- CsCuF3 in C2/c: DFT-HSE06 mean atomic volume 19 Å3/atom
- F4 Ni1 Pd1 in P-421m: DFT-r2SCAN mean atomic volume 12 Å3/atom
- Al2 K1 P1 S6 in I422: DFT-r2SCAN mean atomic volume 27 Å3/atom
- CuVO3 in P21/m: DFT-r2SCAN mean atomic volume 11 Å3/atom
- F9 V2 in P1: DFT-r2SCAN mean atomic volume 13 Å3/atom
- Ba1 Sn2 in P21/m, treated as non-magnetic: DFT-PBE mean atomic volume 39 Å3/atom; vs experiment: Ba1 Sn2 (P-3m1): volume 34.65 Å³/atom (293 K, diffraction)
- thiazyl fluoride trimer in R-3: r²SCAN+D4 mean atomic volume 15 Å3/atom
- niobium(III) iodide in Pmmn, treated as non-magnetic: r²SCAN+D4 mean atomic volume 36 Å3/atom
- Ca3La2Fe3O12 in P-1: DFT-r2SCAN mean atomic volume 12 Å3/atom
- As1 Au1 Li2 in Cmcm: DFT-r2SCAN mean atomic volume 18 Å3/atom
- Br3 Cs7 I8 Sn2 in P4/mmm: r²SCAN+rVV10 mean atomic volume 43 Å3/atom
- F3 La6 N5 in R-3m: DFT-r2SCAN mean atomic volume 18 Å3/atom
- F5 Lu1 Zn1 in P2/c: DFT-PBE mean atomic volume 13 Å3/atom
- Hf1 Lu1 O6 Ta1 in Pca21: DFT-r2SCAN mean atomic volume 12 Å3/atom
- Heusler Ru2MnGa: DFT-r2SCAN mean atomic volume 13 Å3/atom
- CaGaO2Cl in C2/m: DFT-r2SCAN mean atomic volume 16 Å3/atom
- NaSnAs in P63mc: DFT-r2SCAN mean atomic volume 28 Å3/atom
- Cd4MnTe5 in I-4: r²SCAN+rVV10 mean atomic volume 34 Å3/atom
- Ca2 Co1 Cu1 O4 in P4/mmm: r²SCAN+U mean atomic volume 12 Å3/atom
- Cu1 Ta2 V3 in P63/mmc: DFT-r2SCAN mean atomic volume 15 Å3/atom
- Ga2 In1 La2 in Pbam: DFT-r2SCAN mean atomic volume 27 Å3/atom
- CsBaBi in F-43m: DFT-PBE mean atomic volume 56 Å3/atom
- vanadium(III) oxyfluoride in P21/m: r²SCAN+rVV10 mean atomic volume 10 Å3/atom
- TbCrO4 in Cmc21: r²SCAN+U mean atomic volume 11 Å3/atom; vs experiment: TbCrO4 (I41/amd): volume 13.48 Å³/atom (diffraction)
- K2CoO3 in Cmme: r²SCAN+U mean atomic volume 18 Å3/atom
- cobalt(IV) oxide in I-42d: r²SCAN+U mean atomic volume 19 Å3/atom; vs experiment: CoO2 (Cm): volume 10.12 Å³/atom (diffraction)
- RbK3S2 in Pn-3m: r²SCAN+rVV10 mean atomic volume 35 Å3/atom
- CsRuSb in P4/nmm: DFT-PBE mean atomic volume 41 Å3/atom
- As1 Au2 Na1 P2 in C2/c: r²SCAN+rVV10 mean atomic volume 20 Å3/atom
- Al1 Cs1 S1 Se1 in C2/c: DFT-HSE06 mean atomic volume 31 Å3/atom
- cobaltic fluoride in R-3c: DFT-r2SCAN mean atomic volume 12 Å3/atom; vs experiment: volume 12.09 Å³/atom (diffraction)
- Zr3Te3SeS in R-3m: r²SCAN+rVV10 mean atomic volume 26 Å3/atom